InAlN2 [P3m1], +0.8% biaxial strain in the (0001) plane
functional: SevenNet-l3i5 (machine-learned potential)
average volume per atom: 13 Å3/atom

wurtzite CdSe [P63mc]
functional: CHGNet 0.3.0 (machine-learned potential)
average volume per atom: 30 Å3/atom
experimental value: volume 28.05 Å³/atom (diffraction)

B6P [R-3m], +1.2% biaxial strain in the (0001) plane
functional: PBEsol
average volume per atom: 9 Å3/atom

LaIr2Si2 [I4/mmm]
functional: PBEsol
average volume per atom: 17 Å3/atom
experimental value: volume 17.18 Å³/atom (diffraction)

NiLuBC [P4/nmm]
functional: r²SCAN
average volume per atom: 11 Å3/atom

cubic SrF2 [Fm-3m]
functional: LDA
average volume per atom: 15 Å3/atom
experimental value: volume 15.54 Å³/atom (diffraction)

CdAu5 [F-43m]
functional: r²SCAN
average volume per atom: 19 Å3/atom

ZnSe, -2% (001) biaxial strain
functional: PBE
average volume per atom: 23 Å3/atom
experimental value: unstrained ZnSe (F-43m): volume 22.55 Å³/atom (diffraction)

CaC2-I [I4/mmm]
functional: LDA
average volume per atom: 15 Å3/atom
experimental value: CaC2 (P-1): volume 16.32 Å³/atom (diffraction)

hexagonal La2O2S, +2.4% (0001) biaxial strain
functional: r²SCAN
average volume per atom: 20 Å3/atom
experimental value: unstrained La2O2S (P-3m1): volume 19.70 Å³/atom (diffraction)

MgKH3 [Pm-3m], uniaxially strained by -2.25% along [111]
functional: PET-MAD-S 1.6 (machine-learned potential)
average volume per atom: 12 Å3/atom
experimental value: unstrained MgKH3 (Pm-3m): volume 13.04 Å³/atom (diffraction)

ordered Zn0.25Cd0.75S [P-43m]
functional: Stillinger-Weber (force field)
average volume per atom: 24 Å3/atom

Ga2Y [P6/mmm], at a pressure of 1 GPa
functional: r2SCAN+SOC
average volume per atom: 21 Å3/atom
experimental value: Ga2Y (P6/mmm) at ambient pressure: volume 21.10 Å³/atom (diffraction)

AlBAs2 [P-4m2]
functional: r²SCAN
average volume per atom: 18 Å3/atom

cubic SrCl2
functional: revPBE+D3
average volume per atom: 30 Å3/atom
experimental value: volume 28.23 Å³/atom (diffraction)

NbTa2N3 [R32]
functional: PBEsol
average volume per atom: 11 Å3/atom

Al4Pt [I4/mmm]
functional: r²SCAN
average volume per atom: 15 Å3/atom

AlSb, at a pressure of 6 GPa
functional: PBEsol
average volume per atom: 27 Å3/atom
experimental value: AlSb (F-43m) at ambient pressure: volume 28.86 Å³/atom (diffraction)

NaCl-type CaSe
functional: LAK
average volume per atom: 27 Å3/atom

Cu2CoAl [P4mm]
functional: EAM (force field)
remark: doubtful: it relaxed to a cell whose proportions differ from the given one's by over 8%
average volume per atom: 13 Å3/atom

ScInN2 [P-4m2], -1.2% uniaxial strain along [001]
functional: PBEsol
average volume per atom: 15 Å3/atom

rosiaite-type SrSb2O6
functional: PBE
average volume per atom: 15 Å3/atom
experimental value: volume 14.35 Å³/atom (294 K, diffraction)

zinc-blende CdTe [F-43m]
functional: PET-OMAD-S (machine-learned potential)
average volume per atom: 34 Å3/atom
experimental value: volume 34.01 Å³/atom (diffraction)

NaNCO [R3m], -1.2% (0001) biaxial strain
functional: LDA
average volume per atom: 13 Å3/atom
experimental value: unstrained NaNCO (R3m): volume 13.93 Å³/atom (diffraction)

ordered Cs0.5K0.5F [P4/mmm]
functional: PBEsol
average volume per atom: 23 Å3/atom

L12 Cu3Au [Pm-3m]
functional: PBEsol
average volume per atom: 13 Å3/atom
experimental value: volume 13.08 Å³/atom (diffraction)

rock salt ScS [Fm-3m], at a pressure of 7.5 GPa
functional: TPSS
remark: doubtful: the cell isn't fully relaxed
average volume per atom: 17 Å3/atom
experimental value: ScS (Fm-3m) at ambient pressure: volume 17.23 Å³/atom (diffraction)

BeNa2O2 [I4/mmm]
functional: PBEsol
average volume per atom: 13 Å3/atom
experimental value: BeNa2O2 (P21): volume 11.89 Å³/atom (diffraction)

AlGaSc2N4 [R3m]
functional: PET-MAD-S 1.6 (machine-learned potential)
average volume per atom: 10 Å3/atom

CoTi2 [Fm-3m]
functional: PBEsol
average volume per atom: 16 Å3/atom
experimental value: CoTi2 (Fd-3m): volume 12.70 Å³/atom (diffraction)

ZnMg2Te3 [I-4m2]
functional: PET-OMAD-S (machine-learned potential)
average volume per atom: 31 Å3/atom

CdCl2-type CdBr2 [R-3m], +3% uniaxial strain along [11-20]
functional: PBE+D3(BJ)
average volume per atom: 29 Å3/atom